DFT-PBE run on lithium silver iridium oxide (LiAg3Ir2O6) in #12, -2% [010] uniaxial strain finished: unit-cell edge length a = 5.390 Å, unit cell dimension b = 9.067 Å, c lattice constant = 6.627 Å, ρ = 8.651 g/cm^3, average nearest-neighbor distance ⟨dNN⟩ = 2.057 Å, shortest Ag nearest-neighbour distance = 2.125 Å [experiment: LiAg3Ir2O6 (C2/m): a = 5.275, b = 9.137, c = 6.483 Å (powder XRD, on the paper's own axes)]
DFT-PBE run on copper niobium oxide (CuNbO3) in #167, (0001)-plane biaxial strain: +2%, cell clamped out of plane finished: average nearest-neighbor distance ⟨dNN⟩ = 2.042 Å, shortest O nearest-neighbour distance = 2.042 Å, longest O–neighbour distance in the first coordination sphere = 2.044 Å
DFT-PBE run on Al3As2Sb in #44 finished: electron effective mass = 0.33 m_0
PET-OMat-S (machine-learned potential) run on HfNiSi2 in Pmm2 finished: minimum optical phonon frequency ω_min at the Γ point (imaginary modes negative) = -48.32 cm-1